Simulation summary

ordered Mg₀.₈Zn₀.₂O (I4/mmm), under 12 GPa pressure / DFT-PBEsol (remark: without LO-TO splitting) / highest optical phonon frequency at Γ: 672 1/cm
BiSb₃S₄TeSe (Cm) / r2SCAN+D3(BJ) / theoretical density: 5.568 g cm⁻³ / average nearest-neighbor distance ⟨d_NN⟩: 2.694 angstrom / length of lattice vector a: 19.41 angstrom / lattice constant b: 4.005 angstrom / lattice constant c: 7.030 angstrom / lattice parameter β (conventional cell): 97.29 °
MgZn₂WO₆ (R3) / DFT (LDA) / CBM effective mass: 1.28 m_0
YAg2Ga2 (Fmmm) / DFT-PBEsol / N(E) within ~0.4 eV of E_F: 0.509 states/eV per atom / ω_max(Γ) of the simulation cell: 258.7 1/cm
ordered SnSSe₀.₅Te₀.₅ (P3m1) / r2SCAN+rVV10 / theoretical density: 5.385 g cm⁻³ / average nearest-neighbor distance ⟨d_NN⟩: 2.678 angstrom / length of lattice vector a: 3.804 angstrom / lattice constant c: 12.50 angstrom / mean radius of the first coordination shell around the tin site: 2.648 angstrom
V₃Mo₂ (I4/mmm) / DFT (r2SCAN) / V/N: 14.1 Å³ per atom
NiAuIn (Imma), [010] axis strained uniaxially by +2% / HISS+SOC / calculated bandgap energy: 0.00 eV
GeNbSi₂C₃Sn (Cm), lattice parameters set to GePbSi₂C₃Sn values / hybrid DFT (HSE06) / calculated bandgap energy: 0.00 eV
Sc₃AgAl₂ (P4/mmm) / hybrid DFT (HSE06) / enthalpy of formation: -0.43 eV atom⁻¹
ordered Ga₀.₂Al₀.₈As (I4̄) / GFN1-xTB (tight binding) / bulk modulus: 65 GPa
Na2SrS2 (P-3m1) / WC / CBM effective mass: 0.27 m_0
CaZrPd₂ (P4/mmm) / hybrid DFT (HSE06) / calculated bandgap energy: 0.00 eV
Pt₄Ni₆LiAu (I4/mmm) / PBEsol+DMFT / largest long-lived d-shell local moment in the paramagnetic state: 0.342 Bohr magnetons / largest instantaneous d-electron local moment: 1.065 Bohr magnetons / mass enhancement m*/m: 1.875
TiTe₂ (Cm) / rVV10 / V/N: 28.5 Å³ per atom [expt.: TiTe2 (P-3m1): volume 26.76 Å³/atom (diffraction)]
ScAl₂N₃ (I4̄m2), [100] axis strained uniaxially by -0.75% / GAM / V/N: 11.9 Å³ per atom
ordered Mg₀.₅Cd₀.₂₅Zn₀.₂₅Se (P4̄m2) / DFT (r2SCAN) (remark: without LO-TO splitting) / highest optical phonon frequency at Γ: 333 1/cm
V₂CrW₃Pt₆ (C2/m) / DFT-PBEsol (remark: not the ground state) / N(E) within ~0.4 eV of E_F: 0.817 states/eV per atom / DOS spin polarization near E_F: 5.90 % / G_H: 157.8 GPa / Hill Young's modulus E_H: 400.3 GPa / ω_max(Γ) of the simulation cell: 246.1 1/cm / largest atomic spin magnetic moment: 1.587 Bohr magnetons
Co₂MnNiB₂ (Fmm2), +2.25% [001]/[100] shear strain / optB86b-vdW / magnetic moment: 0.84 μB/atom
Sb₂ZrO₅ (Cmc2₁) / DFT-PBEsol / softest optical mode frequency at q = 0 (negative if unstable): 52.97 1/cm / direction-averaged optical dielectric constant: 5.784 / directionally averaged long-wavelength refractive index: 2.405
Hg4Cu4As3P (I4mm) / hybrid DFT (HSE06) / calculated bandgap energy: 0.00 eV
Ba₄PbTe₅ (I4/mmm) / vdW-DF2 / enthalpy of formation: -1.63 eV atom⁻¹
KAlS₃ (Cmc2₁) / hybrid DFT (HSE06) / calculated bandgap energy: 1.10 eV
1T-SnSe₂, [11̄00] axis strained uniaxially by +1.5% / rVV10 (remark: without LO-TO splitting) / highest optical phonon frequency at Γ: 217 1/cm
HfThCl8 (I-4m2) / LDA+SOC (remark: doubtful: it includes the strain energy of another functional's geometry) / energy relative to the composition-weighted average of ThCl₄ and HfCl₄ in their I41/amd forms: 20.54 meV per atom